Task: estimate the MACE-MPA-0 (machine-learned potential) result for ramsdellite MnO2 (Pnma) (remark: not the ground state).
Answer: V/N 11 Å³ per atom
Measurements on MnO2 (Pnma) find a volume of 9.85 Å³/atom (diffraction).

Q: What does PBE give for Cr1 F2 (P2_1/c)?
A: The V/N is 14 Å³ per atom.
Experimentally, it has a volume of 12.96 Å³/atom (diffraction).

Task: estimate the PET-OMat-S (machine-learned potential) result for ordered Ni2Zn0.5Cd0.5O4 (I-4).
Answer: V/N 11 Å³ per atom

Task: estimate the PET-OMat-S (machine-learned potential) result for B3 C2 Hf2 Nb4 (C2).
Answer: V/N 13 Å³ per atom

Task: estimate the PBEsol result for N6 Nb2 Ta1 V3 (P31m).
Answer: V/N 12 Å³ per atom

Task: estimate the PET-OMAD-S (machine-learned potential) result for Al4P3Sb (R3m).
Answer: V/N 22 Å³ per atom

Task: estimate the PET-MAD-S 1.6 (machine-learned potential) result for monteponite (CdO).
Answer: V/N 13 Å³ per atom
Experiment gives it a volume of 12.95 Å³/atom (diffraction).

Task: estimate the r²SCAN result for Mg1 O6 P1 V1 (Cm).
Answer: V/N 12 Å³ per atom

Q: What does LDA give for O4 Ta1 W1 (Pmmm)?
A: The V/N is 11 Å³ per atom.

Task: estimate the PBE result for C1 N2 Nb1 Ta5 (P1).
Answer: V/N 14 Å³ per atom

Task: estimate the PBEsol result for Al2 Ga1 In3 N6 (Cm).
Answer: V/N 13 Å³ per atom

Task: estimate the rigid-ion Morse (force field) result for Mg1 O3 Si1 (C2/m).
Answer: V/N 9 Å³ per atom
Measurements on Mg1 O3 Si1 (Pbca) find a volume of 10.42 Å³/atom (diffraction).